Calculations on MgTiAgTl in F-43m, cubic (on the lattice of MgHfAgTl) with GGA-PBE yield a lowest Γ-point phonon frequency excluding acoustic modes (imaginary reported as negative) of 72.45 cm^-1.
Calculations on TeMoO6 in P4/mbm with GGA-PBEsol yield an average volume per atom of 12.9 Å³/atom.
When Se (P3121) is measured, the volume is 27.26 Å³/atom (diffraction). With r²SCAN, we obtain for Se in P3$_1$21, trigonal (remark: doubtful: it relaxed to a cell whose proportions differ from the given one's by over 8%) an average volume per atom of 28.6 Å³/atom.
With PET-MAD-S 1.6 (machine-learned potential), we obtain for B$_2$Al$_5$P$_2$As$_5$ in R3m, rhombohedral a lowest Γ-point phonon frequency excluding acoustic modes (imaginary reported as negative) of 48.82 cm^-1.
With GFN1-xTB (tight binding), we obtain for Bi$_3$InSeTe$_5$ in Cm, monoclinic a lowest Γ-point phonon frequency excluding acoustic modes (imaginary reported as negative) of 26.25 cm^-1.
With MACE-MPA-0 (machine-learned potential), we obtain for AgPd$_2$AuSb$_2$ in P3m1, trigonal a formation energy from the elements of -0.16 eV atom⁻¹.
With GGA-PBE, we obtain for Au$_3$VSe$_3$S in R3m, rhombohedral a harmonic average of the effective mass of holes over crystal directions of 0.425 m_e, a G$_{VRH}$ of 14.76 GPa, a polycrystalline Young's modulus (Hill) of 38.41 GPa, an elastic modulus C$_{11}$ of 49.94 GPa and an elastic modulus C$_{12}$ of 20.79 GPa.
In the lab, NaOH (orthorhombic, Cmcm) shows a refractive index of 1.472 (at 589 nm, greatest principal value). Calculations on monoclinic NaOH with PBE+D4 yield a ⟨ε$_∞$⟩ of 2.395 and a long-wavelength index of refraction (isotropic average) of 1.548.
With GFN1-xTB (tight binding), we obtain for SnSi$_5$C$_6$ in R3, rhombohedral (+1.6% biaxial strain in the (0001) plane) an average volume per atom of 11.9 Å³/atom.
Calculations on K$_6$TiCr$_2$F$_{18}$ in P321, trigonal with r²SCAN yield a largest single-site spin moment (m$_{max}$) of 1.960 μ_B.
With GGA-PBE, we obtain for hafnium zirconium nickel silicide (HfZrNiSi4) in Cmcm, #63 a magnetic moment of 0.00 μB/atom.
Experimentally, BaZrO3 (Pm-3m) has a volume of 14.73 Å³/atom (diffraction). With MACE-MPA-0 (machine-learned potential), we obtain for cubic BaZrO3 in Pm-3m (started as Amm2) an average volume per atom of 15.4 Å³/atom.
With PET-OMat-S (machine-learned potential), we obtain for GaAlNP in P3m1, trigonal a B$_0$ of 98 GPa.
With GGA-PBE, we obtain for GaSc3O6 in R3 a formation energy from the elements of -3.07 eV atom⁻¹.
Calculations on In4As3Sb in P3m1 with PET-OMat-S (machine-learned potential) yield an elastic modulus C$_{44}$ of 16.40 GPa.
With SevenNet-0+D3(BJ) (machine-learned potential), we obtain for HfPtSe$_4$ in P2/m, monoclinic (remark: without LO-TO splitting) a maximum zone-center phonon frequency (no LO-TO splitting) of 204 cm^-1.
With PET-OMat-S (machine-learned potential), we obtain for In$_2$AlAsSb$_2$ in P3m1, trigonal (+3% biaxial strain in the (0001) plane) (remark: without LO-TO splitting) a maximum zone-center phonon frequency (no LO-TO splitting) of 293 cm^-1.
In experiments on BaCu2Se2 (Pnma), the optical gap is 1.8 eV (roughly, at room temperature, by optical transmission and diffuse reflectance, on a polycrystal). With GGA-PBE, we obtain for BaCu$_2$Se$_2$ in I4/mmm, tetragonal a computed bandgap energy of 0.48 eV.
Measurements on CdTe (F-43m) find a shear modulus of 14 GPa (polycrystal, 298 K) and a Poisson's ratio of 0.4. Measurements on CdTe (zincblende, F-43m) find a Young's modulus of 37 GPa. With MACE-MPA-0 (machine-learned potential), we obtain for rock-salt CdTe in Fm-3m, cubic a G$_{VRH}$ of 18.98 GPa, a polycrystalline Young's modulus (Hill) of 49.82 GPa, an elastic modulus C$_{11}$ of 75.06 GPa, an elastic modulus C$_{12}$ of 28.77 GPa, an elastic modulus C$_{44}$ of 16.62 GPa and a Poisson's ratio (Hill) of 0.312.
Calculations on ordered Sn$_{0.125}$Si$_{0.875}$C in Cm, monoclinic (+0.5% biaxial strain in the (001) plane) with GGA-PBEsol yield a computed bandgap energy of 0.89 eV.
With rev-vdW-DF2, we obtain for a 2D sheet of SnGeSeTe (+3% uniaxial strain along a shortest lattice vector) (remark: doubtful) an ionization potential of 4.98 eV.
Calculations on LaLi in Pm-3m, cubic with GGA-PBEsol yield an average volume per atom of 27.8 Å³/atom.
With WC, we obtain for BaSr2Hf3O9 in Cmmm (on the lattice of BaSr2Ti3O9) a computed bandgap energy of 3.77 eV.
Calculations on Ba$_2$ScTaO$_6$ in P4/mmm, tetragonal (-2.4% biaxial strain in the (001) plane) with GGA-PBE (remark: without LO-TO splitting) yield a maximum zone-center phonon frequency (no LO-TO splitting) of 691 cm^-1.
As measured, MgF2 (tetragonal, P42/mnm) has a Debye temperature of 535 K (single crystal). With CHGNet 0.3.0 (machine-learned potential), we obtain for α-PbO2-type MgF$_2$ an elastic Debye temperature θ$_D$ of 531.2 K.
With GGA-PBEsol, we obtain for Hg$_2$Mg$_2$S$_3$Se in P3m1, trigonal a mass per unit volume of 5.220 g/cm3, a mean NN distance of 2.509 Å, a lattice constant a of 4.145 Å, a length of lattice vector c of 13.36 Å and a mean distance d$_{avg}$ of the 4 nearest atoms from the Mg site of 2.490 Å.
With GGA-PBEsol, we obtain for LaBiAl$_2$O$_6$ in I-42m, tetragonal (remark: without LO-TO splitting) a maximum zone-center phonon frequency (no LO-TO splitting) of 744 cm^-1.
With GGA-PBEsol, we obtain for Mg2ZnTe3 in I-4m2 an average volume per atom of 31.5 Å³/atom.
With PBE+U, we obtain for KCr$_{11}$O$_{17}$ in R3m, rhombohedral a formation energy from the elements of -2.18 eV atom⁻¹.
Calculations on CrSeO5 in P4/n with PBE+U yield a lattice constant a of 6.564 Å and a length of lattice vector c of 3.756 Å.
Calculations on VIr$_3$ in I4/mmm, tetragonal with r²SCAN yield a N(E) within ~0.2 eV of E$_F$ of 0.680 states/eV per atom and a ⟨v$_F$⟩ of 4.316 10⁵ m/s.
As measured, GeS0.25Se0.75 (alloy, Pnma) has a band gap of 1.27 eV (nanostructure, diffuse reflectance). With rev-vdW-DF2, we obtain for ordered GeS$_{0.25}$Se$_{0.75}$ in Pm, monoclinic (remark: doubtful) a computed bandgap energy of 0.88 eV.